{"formula": "YPd₂Au₄", "sg": "I4/mmm", "xc": "DFT-r2SCAN", "average volume per atom [Å³ per atom]": 18.4}
{"formula": "La₄GeTe₃", "sg": "Cmmm", "xc": "DFT-PBEsol", "average volume per atom [Å³ per atom]": 32.0}
{"formula": "NiHf₂N₂", "sg": "P3̄m1", "xc": "DFT-r2SCAN", "average volume per atom [Å³ per atom]": 14.3}
{"formula": "Ta₂S₉", "sg": "P1̄", "xc": "r²SCAN+rVV10", "average volume per atom [Å³ per atom]": 22.3}
{"formula": "Cs2NaTbCl6", "sg": "Fm-3m", "xc": "r²SCAN+rVV10", "average volume per atom [Å³ per atom]": 30.3}
{"formula": "LiSiB", "sg": "P6₃mc", "xc": "r²SCAN+rVV10", "average volume per atom [Å³ per atom]": 10.3}
{"formula": "Y₂CoAl₈", "sg": "P4/mmm", "xc": "DFT-r2SCAN", "average volume per atom [Å³ per atom]": 17.8}
{"formula": "Sr₃CaHf₄O₁₂", "sg": "Pm", "xc": "PBE0", "average volume per atom [Å³ per atom]": 13.4}
{"formula": "CuGaSiSe4", "sg": "I-4", "xc": "DFT-HSE06", "average volume per atom [Å³ per atom]": 23.6}
{"formula": "MnNiAs", "sg": "Pnma", "xc": "DFT-r2SCAN", "average volume per atom [Å³ per atom]": 13.9}
{"formula": "Cr₃MnGa₂", "sg": "P4mm", "xc": "DFT-r2SCAN", "average volume per atom [Å³ per atom]": 13.9}
{"formula": "Li2MgTiO4", "sg": "I-4m2", "xc": "r²SCAN+rVV10", "average volume per atom [Å³ per atom]": 8.8}
{"formula": "MgIn₂O₄", "sg": "Imma", "xc": "DFT-r2SCAN", "average volume per atom [Å³ per atom]": 12.5}
{"formula": "Cu₃GeSe₄", "sg": "I4̄2m", "xc": "r²SCAN+rVV10", "average volume per atom [Å³ per atom]": 20.8}
{"formula": "orthorhombic CaTiO₃", "sg": "Pnma", "experiment": "volume 11.18 Å³/atom (diffraction)", "xc": "PBE0", "average volume per atom [Å³ per atom]": 11.1}
{"formula": "ordered ZnTe₀.₈Se₀.₂", "sg": "I4̄", "xc": "r²SCAN+rVV10", "average volume per atom [Å³ per atom]": 26.9}
{"formula": "PrAlGeH", "sg": "P4/nmm", "xc": "DFT-r2SCAN", "average volume per atom [Å³ per atom]": 17.5}
{"formula": "Rh5Ge3", "sg": "Pbam", "xc": "DFT-r2SCAN", "average volume per atom [Å³ per atom]": 14.2}
{"formula": "CsLaZnTe3", "sg": "Cmcm", "experiment": "volume 37.97 Å³/atom (153 K, diffraction)", "xc": "r²SCAN+rVV10", "average volume per atom [Å³ per atom]": 38.3}
{"formula": "As₃Se₂", "sg": "R3̄m", "xc": "vdW-DF-cx", "average volume per atom [Å³ per atom]": 21.5}
{"formula": "Sc₃GaC", "sg": "Pm3̄m", "xc": "DFT-r2SCAN", "average volume per atom [Å³ per atom]": 17.8}
{"formula": "Zn₂SnGeN₄", "sg": "Pmn2₁", "xc": "r²SCANh", "average volume per atom [Å³ per atom]": 12.2}
{"formula": "SrZnF4", "sg": "I41/a", "experiment": "volume 14.42 Å³/atom (diffraction)", "xc": "DFT-r2SCAN", "average volume per atom [Å³ per atom]": 14.4}
{"formula": "BaCa₂(AsO₄)₂", "sg": "R3̄m", "xc": "DFT-HSE06", "average volume per atom [Å³ per atom]": 13.6}